Simulation summary

| Formula | Symmetry | Case | Method | Remark | Result | measured |
|---|---|---|---|---|---|---|
| Pb6SeTe5 | P-3m1 | - | r2SCAN | - | volume per atom 34.0 Å³ per atom | - |
| cubic BaTiO3 | Pm-3m | - | rigid-ion Morse (force field) | - | volume per atom 12.8 Å³ per atom | volume = 13.14 Å³/atom (298 K, diffraction) |
| cubic silicon nitride | - | biaxial ε∥ = +0.8%, (110) plane | r2SCAN+D3(BJ) | doubtful | hole effective mass (harmonic mean over directions) 0.748 m0 | - |
| yttrium lutetium chloride YLuCl6 | - | atomically thin sheet, biaxial in-plane strain ε = +0.75% | r2SCAN | without LO-TO splitting | highest optical phonon frequency at Γ 292 cm^-1 | - |
| Ti-Sn compound Ti3Sn | Pm-3m, no. 221 | uniaxial [001] strain of +0.75% | SevenNet-l3i5 (machine-learned potential) | - | volume per atom 18.1 Å³ per atom | - |
| barium hafnium tin oxide Ba3HfSn2O9 | P4/mmm, no. 123 | - | HSE06@PBE | - | computed direct band gap 3.533 eV | - |
| hafnium niobium titanium silicide HfNbTi2Si4 | Pmmm, no. 47 | biaxial ε∥ = -1.6%, (100) plane | PET-OMat-S (machine-learned potential) | - | volume per atom 15.6 Å³ per atom | - |
| hcp silver | P63/mmc, no. 194 | - | RPBE | - | volume per atom 18.7 Å³ per atom | volume = 17.81 Å³/atom (diffraction) |
| GeBi2Te4 | - | sheet, -1.6% uniaxial strain in its plane, at right angles to a shortest lattice vector | PW91 | - | electron effective mass m* 0.12 m0 | - |
| Bi1 Cl1 Mn1 S2 | C2/m, no. 12 | - | SCAN | - | electron effective mass m* 0.54 m0 | - |
| barium lead tin oxide BaPbSn2O6 | P4/mmm, no. 123 | uniaxial [001] strain of -0.5% | PBE | doubtful | hole effective mass (harmonic mean over directions) 1.304 m0 | - |
| MgCdSn2O6 | R3 | - | PBE | - | volume per atom 12.6 Å³ per atom | - |
| C15 CsBi2 | - | - | PBEsol | doubtful | DOS within ~0.2 eV of EF 0.706 states/eV per atom | - |
| Mn3SnN | Pm-3m | - | HSE06 | - | highest spin magnetic moment among all atomic sites 3.297 μ_B | Mn3SnN (T1 tetragonal (c/a > 1)): ordered moment = 3.5 μB (for Mn, Mn(III) site, approximate, preliminary data, neutron diffraction) |
| barium strontium zirconium oxide Ba2SrZr3O9 | P-3m1, no. 164 | - | RPBE | - | volume per atom 15.3 Å³ per atom | - |
| ordered RuGe0.25Si0.75 | R3, no. 146 | - | PET-OMat-S (machine-learned potential) | - | elastic stiffness c44 74.35 GPa; ν (Hill average) 0.308; polycrystalline longitudinal elastic wave velocity vl 5.889 km/s; speed of sound (shear waves, polycrystal) 3.104 km/s; Debye temperature (elastic) 432.8 K | - |
| Co1 Ge1 Ni1 Si1 | P21, no. 4 | under uniaxial strain of +3.6% in the [010] direction, other dimensions fixed | LDA | - | computed bandgap 0.00 eV | - |
| cesium nickel oxide Cs4NiO3 | P-1, no. 2 | - | PBE+U | - | volume per atom 27.2 Å³ per atom | - |
| thallium(I) iodide (TlI) | - | atomically thin sheet | r2SCAN+rVV10 | - | lowest zone-center optical phonon frequency (negative if imaginary) 19.65 cm^-1 | - |
| Ag1 Bi1 Cl2 Te1 | Cmcm, no. 63 | - | HSE06@PBE | - | computed bandgap 2.53 eV | - |
| manganese diboride (MnB2) | P6/mmm, no. 191 | biaxial ε∥ = -1.6%, (0001) plane | LDA | - | magnetic moment 0.00 μB per atom | unstrained MnB2 (P6/mmm): saturation moment per atom = 0.19 μB (per Mn atom, corrected for Mn3B4 impurity) |
| lanthanum nickel phosphide LaNi2P2 | I4/mmm, no. 139 | - | WC | - | computed bandgap 0.00 eV | band gap = 0 eV (a metal, no gap) |
| 1T-hafnium disulfide | P-3m1, no. 164 | biaxial ε∥ = +1.5%, (0001) plane | LDA | - | energy relative to the unstrained structure 5.018 meV per atom; avg. in-plane stress (+ = tension) 2.535 GPa | - |
| Sn2CdZnO4 | P4/mmm | - | WC | doubtful: it includes the strain energy of another functional's geometry | E_f -0.91 eV/atom | - |